First-principles data

Crystal  Space group  System  Theory  Remark  Result  experiment
tetragonal MnFe3Si8  P4/mmm  -  r2SCAN meta-GGA  -  rigidity modulus 125 GPa; modulus of elasticity in tension 307 GPa  -
hexagonal Ca3InN3  P6_3/m  neutral nitrogen vacancy defect (Vac(N))  r2SCAN meta-GGA  unsure  change in total supercell magnetisation on introducing a vacancy 0.00 μB  -
rhombohedral Ti2WRh9  R3m  neutral tungsten vacancy defect (Vac(W))  r2SCAN meta-GGA  -  formation energy of a vacancy of the most electronegative species 3.32 eV; change in total supercell magnetisation on introducing a vacancy 0.00 μB  -
TaWN  P4/nmm  -  r2SCAN meta-GGA  -  formation energy -0.8 eV/atom  -
cubic Ag3NbSe4  P-43m  -  r2SCAN meta-GGA  -  total magnetic moment per atom 0.0 μB/atom  -
rhombohedral AgBiP2Se6  R-3  (0001) face  the study of adsorption in HSE06+D4 (starting from r2SCAN+rVV10's structures)  -  H adsorption energy (HSE06+D4) 1.26 eV  -
tetragonal Co2TiSn  P4/mmm  -  r2SCAN meta-GGA  -  total magnetic moment per atom 0.0 μB/atom  Co2TiSn (Fm-3m): saturation moment per atom 0.5 μB (low temperature compared to Tc, SQUID magnetometry)
tetragonal MgBe8Cd7Ge16P32  I-4  (100) face  r2SCAN meta-GGA  -  E_surf 1.4 J m⁻²  -
Ca2Zr7O16  R-3  -  r2SCAN meta-GGA  -  volume 12 Å³/atom  -
inverse spinel MgIn2S4  Imma  -  DFT-LDA  -  volume 21 Å³/atom  MgIn2S4 (Fd-3m): volume 21.80 Å³/atom (diffraction)
orthorhombic MgZn2S3  Cmc2_1  -  a calculation of effective masses (r2SCAN on HSE06's structure, without spin-orbit coupling)  -  energy separation to the next band at the valence band maximum 0.01 eV  -
AuCu3-type ScIn3  Pm-3m  (111) face  r2SCAN meta-GGA  on (111), N next to Sc, H to In and Sc  ΔE‡_diss(NH3*, r²SCAN) 1.43 eV; activation barrier Ea for dissociative adsorption of NH3(g) calculated with the r2SCAN functional 0.49 eV; NH3 dissociation TS energy (r2SCAN) 0.492 eV  -
monoclinic In7CrAs8S32  C2  -  r2SCAN+rVV10  -  bulk modulus B 23 GPa  -
tetragonal CaPtIn5  P4/mmm  (112) face  r2SCAN meta-GGA  on (112), nearest to Pt  ΔE‡_diss(H2*, r²SCAN) 0.45 eV; activation barrier Ea for dissociative adsorption of H2(g) calculated with the r2SCAN functional 0.431 eV; r2SCAN dissociative adsorption energy of H2 (adjacent fragments) -0.06 eV; H2 dissociation TS energy (r2SCAN) 0.34 eV  -
monoclinic Na3Sn4S8  C2/m  (001) face  r2SCAN meta-GGA  -  ΔE_ads of undissociated H2O at the r²SCAN level -0.55 eV  -
tetragonal Rh2MoO6  P4_2/mnm  (100) face  r2SCAN+rVV10  -  E_surf 1.7 J m⁻²  -